formula & space group & expt. & functional & remark & mean atomic volume [Å³ per atom] \\
\hline
Mg2STe & R3m & - & r2SCAN & - & 27.9 \\
FeB & Cmcm & FeB (Pnma): volume 8.23 Å³/atom (300 K, diffraction) & HSE06 & doubtful & 8.8 \\
Cs$_2$GeBr$_6$ & Fm$\bar{3}$m & - & PET-OMAD-S+D3(BJ) (machine-learned potential) & - & 30.5 \\
Ag$_2$Co$_2$TeO$_6$ & C2/m & - & r2SCAN & - & 13.8 \\